DFT-PBEsol predicts that GaAlN2 in P3m1 has a lowest zone-center optical phonon frequency (negative if imaginary) of 181.0 cm⁻¹.
DFT-PBE predicts that CuAl2B6 in R-3m has a lowest zone-center optical phonon frequency (negative if imaginary) of 32.73 cm⁻¹.
DFT-PBEsol gives ordered Zr0.5Ti0.5O2 in P2/c a lowest zone-center optical phonon frequency (negative if imaginary) of 107.2 cm⁻¹.
DFT-PBE predicts that M'-type yttrium tantalate (ε_biax = +1.6% in the (001) plane) has a lowest zone-center optical phonon frequency (negative if imaginary) of 85.80 cm⁻¹, an average high-frequency dielectric constant of 4.590 and a directionally averaged long-wavelength refractive index of 2.142.
PET-OMAD-S+D3(BJ) (machine-learned potential) predicts that ordered In0.5Ga0.5S in P-3m1 has a lowest zone-center optical phonon frequency (negative if imaginary) of 25.24 cm⁻¹.
PET-OMat-S (machine-learned potential) gives TiSi3O8 in Cmmm a lowest zone-center optical phonon frequency (negative if imaginary) of 123.3 cm⁻¹.
SevenNet-0 (machine-learned potential) predicts that BaLaAlO4 in I4mm has a lowest zone-center optical phonon frequency (negative if imaginary) of 86.40 cm⁻¹.
PET-OMat-S (machine-learned potential) gives ordered Cd0.25Mg0.75Se0.25Te0.75 in P4/mmm a lowest zone-center optical phonon frequency (negative if imaginary) of -75.30 cm⁻¹.
PET-OMAD-S (machine-learned potential) gives Zr2Ni in I4/mcm (pressure: 2 GPa) a lowest zone-center optical phonon frequency (negative if imaginary) of 101.4 cm⁻¹.
Stillinger-Weber (force field) gives Hg3ZnS2Se2 in Cm a lowest zone-center optical phonon frequency (negative if imaginary) of 53.29 cm⁻¹.
DFT-PBEsol predicts that tetragonal germanium dioxide (ε_biax = +2.4% in the (001) plane) has a lowest zone-center optical phonon frequency (negative if imaginary) of 158.9 cm⁻¹, an average high-frequency dielectric constant of 4.497 and a directionally averaged long-wavelength refractive index of 2.121. In the lab, unstrained GeO2 (P42/mnm) shows an electronic permittivity of 4.4 (along c). In the lab, unstrained GeO2 (tetragonal, rutile, P42/mnm) shows a refractive index of 2.05.
PET-MAD-S 1.6 (machine-learned potential) predicts that ZnSiN2 (zinc silicon nitride) in P-6m2 has a lowest zone-center optical phonon frequency (negative if imaginary) of -184.8 cm⁻¹.
MACE-MPA-0 (machine-learned potential) predicts that Ta3SnO6 in P6_3/mcm has a lowest zone-center optical phonon frequency (negative if imaginary) of -42.10 cm⁻¹.
DFT-PBE gives zinc-blende BeS in F-43m (-3% uniaxial strain along [001], other dimensions held) a lowest zone-center optical phonon frequency (negative if imaginary) of 579.8 cm⁻¹, an average high-frequency dielectric constant of 5.318, a directionally averaged long-wavelength refractive index of 2.306 and a double refraction (ne − no) of -0.022.
MACE-MPA-0+D3(BJ) (machine-learned potential) predicts that CuAlTi2O6 in R3 (-1% axial strain in the [1-100] direction) has a lowest zone-center optical phonon frequency (negative if imaginary) of 84.31 cm⁻¹.
PET-OMAD-S (machine-learned potential) gives MgAgCu in Imma a lowest zone-center optical phonon frequency (negative if imaginary) of 18.27 cm⁻¹.